Computed values

trigonal YLa₃O₆ [No. 156] by DFT-PBE → heat of formation -3.45 eV atom⁻¹
trigonal Al₃Ga₅Se₈ [No. 156] by PBE+D3(BJ) → heat of formation -0.60 eV atom⁻¹
SrAuMnAs2 [I-4m2] by SevenNet-0 (machine-learned potential) → cell volume per atom 22.5 Å3/atom
monoclinic Ni₃PdSi₄ [No. 6], +3% (001) biaxial strain by DFT-PBE → density of states within about 0.2 eV of the Fermi energy 0.261 states/eV per atom
Ba2YNbO6 [Fm-3m], -1.5% biaxial strain in the (110) plane by DFT-PBE → calculated Eg (direct) 2.984 eV [experiment: unstrained Ba2YNbO6 (Fm-3m): band gap 3.8 eV (powder, diffuse reflectance)]
pyrite-type RuS₂ [No. 205], at 3 gigapascals by DFT (r2SCAN) (remark: without LO-TO splitting) → highest-frequency Γ mode without LO–TO splitting 441 cm^-1
tetragonal SnZnLi₂Se₄ [No. 82] by DFT-PBE → unit-cell edge length a 5.984 Å, unit-cell parameter c 11.40 Å, mass density 4.179 g cm⁻³, average nearest-neighbour interatomic distance 2.517 Å, shortest Sn–neighbor distance in the first coordination shell 2.573 Å, maximum first-shell Sn–neighbour separation r_max 2.573 Å [experiment: SnZnLi2Se4 (monoclinic, Pc): density 4.362 g/cm³ (calculated from X-ray cell)]
rhombohedral CuLiIBr [No. 160] by DFT (r2SCAN) → calculated Eg (direct) 1.575 eV